## Bi2MgTe4 (R-3m)
r²SCAN+D3(BJ) results
calculated minimum direct energy gap: 1.045 eV

## BiSbTe3 (P21/m), isolated sheet, number of layers: 2
HSE06@PBE results
calculated minimum direct energy gap: 0.872 eV

## ordered In0.5Ga0.5N (Pmc21), (100) surface plane, 8.3 Å thick film
hybrid DFT (HSE06) results
calculated minimum direct energy gap: 1.688 eV
experiment: In0.5Ga0.5N (alloy, wurtzite, P63mc): band gap = 1.75 eV (film, 295 K, optical absorption)

## ordered Hf0.25Zr0.25Ti0.5S2 (C2/m), isolated sheet, number of layers: 2
HSE06+D3 results
calculated minimum direct energy gap: 1.221 eV

## Al2B2P3As (P3m1), (11-20) surface, 3.5 Å film
DFT-PBEsol results
calculated minimum direct energy gap: 1.258 eV

## Ca2SnSe4 (Pbam), (010) surface, 5.8 Å film
hybrid DFT (HSE06) results
calculated minimum direct energy gap: 1.935 eV

## MgBaF4 (Cmcm), (010) surface plane, 7.2 Å thick film
HISS+SOC results
calculated minimum direct energy gap: 9.639 eV
experiment: bulk MgBaF4 (Cmc21): optical gap = 9.5 eV (absorption onset from transmission and excitation spectra)

## ordered PbSe0.5Te0.5 (Pmmn)
hybrid DFT (HSE06) results
calculated minimum direct energy gap: 0.886 eV
experiment: PbSe0.5Te0.5 (alloy, Fm-3m): band gap = 0.3 eV (300 K, optical gap)

## Cd5Se3Te2 (R3m), (010) surface, 4.4 Å film
hybrid DFT (HSE06) results
calculated minimum direct energy gap: 2.731 eV
experiment: CdSe0.6Te0.4 (hexagonal, P63mc): band gap = 1.55 eV (film, optical absorption)

## RbBS3 (P21/c), (001) surface, 5.6 Å film
WC results
calculated minimum direct energy gap: 2.113 eV

## Cd3HgSe4 (Pmn21)
DFT (r2SCAN) results
calculated minimum direct energy gap: 0.653 eV

## CuInS2 (Pnma), (100) surface, 12.8 Å film
N12 results
calculated minimum direct energy gap: 0.975 eV
experiment: bulk CuInS2 (tetragonal, I-42d): band gap = 1.5 eV (direct)

## K4CdBi2 (R-3m), (11-20) surface, 12.2 Å film
N12-SX results
calculated minimum direct energy gap: 0.837 eV

## ordered PbS0.75Se0.25 (P21/m)
MS0 results
calculated minimum direct energy gap: 0.605 eV

## ilmenite-type SnCaO3
r²SCAN+rVV10 results
calculated minimum direct energy gap: 4.109 eV

## Sb2SeTe2 (P21/m)
HSE06+D3 results
calculated minimum direct energy gap: 0.596 eV
experiment: Sb2SeTe2 (alloy, R-3m): band gap = 0.38 eV (4.2 K, infrared transmission)

## AsSeCl (P3m1)
PBEsol+D3(BJ)+SOC results
calculated minimum direct energy gap: 1.101 eV

## HgGa2Se2, (010) film, about 9 Å thick ({11-20} on the underlying hexagonal axes)
TASK results
calculated minimum direct energy gap: 1.885 eV

## ordered MgSe0.5Te0.5 (P4/mmm)
hybrid DFT (HSE06) results
calculated minimum direct energy gap: 1.674 eV

## GeSbSe (C2/m), isolated sheet, number of layers: 2
HSE06+D3 results
calculated minimum direct energy gap: 1.349 eV

## AuNaC2 (P4/mmm)
HSEsol results
calculated minimum direct energy gap: 2.116 eV

## Cd2MgSSe2 (Imm2)
hybrid DFT (HSE06) results
calculated minimum direct energy gap: 2.188 eV

## Sr2SiF8 (C2/m), (001) surface, 8.7 Å film
DFT-PBEsol results
calculated minimum direct energy gap: 5.675 eV

## Sn3Pt2S10 (C2/m)
HISS results
calculated minimum direct energy gap: 2.541 eV